DFT results

Compound; Space group; Case; measured; Functional; Remark; Highest zone-center phonon frequency [cm-1]
GeSb2Se2Te2; R-3m, No. 166; -; -; PET-OMat-S (machine-learned potential); without LO-TO splitting; 180
BaS2; Immm; -; BaS2 (C2/c): highest zone-centre phonon 474 cm⁻¹ (nanostructure, Raman); DFT-LDA; without LO-TO splitting; 455
Sn3Pb2Si3; Amm2; -; -; HISS; without LO-TO splitting; 412
CsY2RbS4; P-6m2, No. 187; -; -; DFT (r2SCAN); without LO-TO splitting; 311
Ga2In3B2As7; R3m, No. 160; fixed In3Ga2B2P7 cell; -; DFT (r2SCAN); without LO-TO splitting; 695
Ga3InAs3N; Pm, No. 6; ε_[001] = +2.4%, uniaxial; -; DFT (r2SCAN); without LO-TO splitting; 553
Al2In4N3Sb3; P3m1, No. 156; -; -; DFT (PBEsol); without LO-TO splitting; 674
AlRu3NbTi; Amm2, No. 38; -; -; DFT (PBEsol); without LO-TO splitting; 329
Hg4Se3Te; Cm, No. 8; -; -; Stillinger-Weber (force field); without LO-TO splitting; 211
AuAg2Pd6Mg3; C2/m, No. 12; +1.6% (001) biaxial strain, out-of-plane dimension fixed; -; SevenNet-l3i5 (machine-learned potential); without LO-TO splitting; 226
SnPdAu2; I-4m2, No. 119; -; -; DFT (PBEsol); without LO-TO splitting; 146
MoW5N6; P-6m2, No. 187; -; -; DFT (PBEsol); without LO-TO splitting; 490